When Ta2NbRu6Pt3 [#12] (at a pressure of 2 GPa) is calculated with SevenNet-0 (machine-learned potential) (remark: without LO-TO splitting), the highest-frequency Γ mode without LO–TO splitting is 193 1/cm.
We ran hybrid DFT (HSE06) on Cs2H2FBr3 [#42] (remark: without LO-TO splitting) and found that its highest-frequency Γ mode without LO–TO splitting is 3214 1/cm.
When Cd2HgZn2Se5 [#160] is calculated with Stillinger-Weber (force field) (remark: without LO-TO splitting), the highest-frequency Γ mode without LO–TO splitting is 315 1/cm.
When zircon-type LuPO4 [#141] is calculated with DFT (r2SCAN) (remark: without LO-TO splitting), the highest-frequency Γ mode without LO–TO splitting is 1068 1/cm. When it is measured, the highest zone-centre phonon is 1067 cm⁻¹ (295 K, micro-Raman).
We ran DFT (r2SCAN) on Ti4Zn [I4/mmm] (-2.4% biaxial strain in the (100) plane) (remark: without LO-TO splitting) and found that its highest-frequency Γ mode without LO–TO splitting is 269 1/cm.
We ran DFT (LDA) on Pb3Ge5 [#38] (remark: without LO-TO splitting) and found that its highest-frequency Γ mode without LO–TO splitting is 235 1/cm.
We ran SevenNet-0 (machine-learned potential) on V4Co4SiGe3 [#215] (at a pressure of 16 GPa) (remark: without LO-TO splitting) and found that its highest-frequency Γ mode without LO–TO splitting is 361 1/cm.
When Ru2Ni3Ag [#123] is calculated with PET-OMat-S (machine-learned potential) (remark: without LO-TO splitting), the highest-frequency Γ mode without LO–TO splitting is 247 1/cm.
We ran DFT (PBEsol) on AlB2-type HfB2 [#191] (+2% [1-100] uniaxial strain) (remark: without LO-TO splitting) and found that its highest-frequency Γ mode without LO–TO splitting is 807 1/cm.
When CuGeP2 [#122] is calculated with DFT (r2SCAN) (remark: without LO-TO splitting), the highest-frequency Γ mode without LO–TO splitting is 363 1/cm.
We ran DFT (LDA) on BaCuAlSi2 [#119] (-0.8% [001] uniaxial strain) (remark: without LO-TO splitting) and found that its highest-frequency Γ mode without LO–TO splitting is 378 1/cm.
We ran EAM (force field) on omega-Nb (+1.5% [1-100] uniaxial strain) (remark: without LO-TO splitting) and found that its highest-frequency Γ mode without LO–TO splitting is 131 1/cm.
We ran DFT (r2SCAN) on K5InO2S [#123] (remark: without LO-TO splitting) and found that its highest-frequency Γ mode without LO–TO splitting is 425 1/cm.
When γ′-TiNi3 is calculated with PET-OMat-S (machine-learned potential) (remark: without LO-TO splitting), the highest-frequency Γ mode without LO–TO splitting is 271 1/cm.
When HfTiWSn [#99] is calculated with DFT (PBEsol) (remark: without LO-TO splitting), the highest-frequency Γ mode without LO–TO splitting is 267 1/cm.
When In2O3 [#12] (+1.5% [100] uniaxial strain) is calculated with PET-OMAD-S (machine-learned potential) (remark: without LO-TO splitting), the highest-frequency Γ mode without LO–TO splitting is 610 1/cm. As measured, unstrained In2O3 (cubic bixbyite, Ia-3) has a highest zone-centre phonon of 636.2 cm⁻¹ (single crystal, 10 K, Raman spectroscopy).
When IrNi4 [#87] is calculated with DFT (r2SCAN) (remark: without LO-TO splitting), the highest-frequency Γ mode without LO–TO splitting is 254 1/cm.
When CaBi2TiO6 [#146] (at a pressure of 6 GPa) is calculated with DFT (PBEsol) (remark: without LO-TO splitting), the highest-frequency Γ mode without LO–TO splitting is 680 1/cm.
We ran DFT (r2SCAN) on Fr2TlInI6 [#225] (remark: without LO-TO splitting) and found that its highest-frequency Γ mode without LO–TO splitting is 127 1/cm.
When ordered Mg0.4Cd0.6Se [#119] is calculated with PET-OMAD-S (machine-learned potential) (remark: without LO-TO splitting), the highest-frequency Γ mode without LO–TO splitting is 307 1/cm.
When Mg2CuSn [P4/mmm] is calculated with PET-MAD-S 1.6 (machine-learned potential) (remark: without LO-TO splitting), the highest-frequency Γ mode without LO–TO splitting is 255 1/cm.
We ran DFT (PBEsol) on chalcopyrite CdSiAs2 [#122] (remark: without LO-TO splitting) and found that its highest-frequency Γ mode without LO–TO splitting is 380 1/cm.
We ran SevenNet-0 (machine-learned potential) on TiW2C2 [#71] (fixed TiNb2C2 cell) (remark: without LO-TO splitting) and found that its highest-frequency Γ mode without LO–TO splitting is 590 1/cm.
When Na2GeN2 [#139] (+0.75% equibiaxial strain in (100)) is calculated with CHGNet 0.3.0 (machine-learned potential) (remark: without LO-TO splitting), the highest-frequency Γ mode without LO–TO splitting is 820 1/cm.